Calculated properties

Formula & Space group & Case & observed & Theory & Result \\
\hline
cubic ordered GaAs$_{0.875}$P$_{0.125}$ & F-43m & - & - & DFT (r2SCAN) & average volume per atom 22.4 Å³ per atom \\
tetragonal BiMgAlS$_{4}$ & P4/nnc & - & - & DFT (r2SCAN) & high-frequency dielectric constant ε$_{∞}$ 7.00; lowest zone-center optical phonon frequency 25 1/cm; top of the phonon spectrum at Γ with the LO–TO correction applied 475 1/cm; lowest IR-active phonon frequency 32 1/cm; birefringence Δn at zero frequency 2.84 \\
rhombohedral Lu$_{2}$O$_{3}$ (lutetia) & R-3c & temperature: 300 & Lu2O3 (Ia-3): thermal conductivity 12.5 W/(m K) (295 K); Lu2O3 (cubic, Ia-3): thermal conductivity 12.5 W/(m K) & Boltzmann equation in PET-MAD, on a structure that the potential relaxed and DFT didn't & off-diagonal share of the lattice thermal conductivity at 300 K in an MLIP-based BTE calculation 2.01 %; τ$_{4ph}$⁻¹/τ$_{tot}$⁻¹ for heat-carrying phonons at T = 300 K (machine-learned potential, Boltzmann equation) 5.0 %; MFP below which phonons contribute 50% of κ$_{lat}$ at 300 K (ML potential, BTE) 119.5 nm; phonon thermal conductivity along a at 300 K from the BTE with MLIP force constants 14.18 W/mK; lattice thermal conductivity along the b axis at 300 K from the Boltzmann transport equation with a machine-learning potential 14.18 W/mK; κ$_{ph}$ ∥ c (300 K, BTE, ML potential) 15.08 W/mK \\
tetragonal ordered Hf$_{0.5}$Zr$_{0.5}$Au$_{2}$(210) slab & P4/mmm & - & - & DFT (r2SCAN) & electron work function 4.38 eV \\